## V-W-Ni-Ir compound VWNiIr (Pmmm)
DFT-r2SCAN results
volume per atom: 13.3 A^3/atom

## barium platinum niobium oxide (Ba2Pt3NbO12) (C2)
DFT-r2SCAN results
volume per atom: 14.5 A^3/atom

## LiMoO2(PO4) (Pbcn)
DFT-r2SCAN results
volume per atom: 13.3 A^3/atom
lab value: volume = 13.12 Å³/atom (293 K, diffraction)

## rubidium zinc indium bromide (RbZnIn2Br5) (I4/mcm)
r2SCAN+rVV10 results
volume per atom: 31.0 A^3/atom

## Mo-Cr-Ni-Rh compound MoCrNiRh (Pmmm)
DFT-r2SCAN results
volume per atom: 13.1 A^3/atom

## Sn3Bi3Sb (P-1)
r2SCAN+rVV10 results
volume per atom: 30.6 A^3/atom

## Sc-Mn-Co compound Sc2MnCo2 (Immm)
DFT-r2SCAN results
volume per atom: 15.9 A^3/atom

## V-Mo-Al compound V4Mo3Al (P4/mmm)
DFT-r2SCAN results
volume per atom: 14.3 A^3/atom

## Pd-Cu-Sn compound Pd12CuSn3 (P4/mmm)
DFT-r2SCAN results
volume per atom: 15.6 A^3/atom

## Ba-Pd-Ga compound Ba8PdGa2 (C2/m)
r2SCAN+rVV10 results
volume per atom: 48.6 A^3/atom

## K2Cr2PuS6 (C2/m)
DFT-r2SCAN results
volume per atom: 23.8 A^3/atom

## Sr-Mg-Al compound Sr3Mg2Al9 (Immm)
DFT-r2SCAN results
volume per atom: 22.9 A^3/atom

## Hg7O3Cl2 (Pbcm)
DFT-r2SCAN results
volume per atom: 22.7 A^3/atom
lab value: volume = 22.09 Å³/atom (diffraction)

## Ti-Ta-Nb compound Ti3TaNb (C2/m)
DFT-r2SCAN results
volume per atom: 17.6 A^3/atom

## Rb2CuHgF6 (I4/mmm)
DFT-r2SCAN results
volume per atom: 16.3 A^3/atom

## Ti4Mn2In5 (P2/m)
DFT-r2SCAN results
volume per atom: 18.9 A^3/atom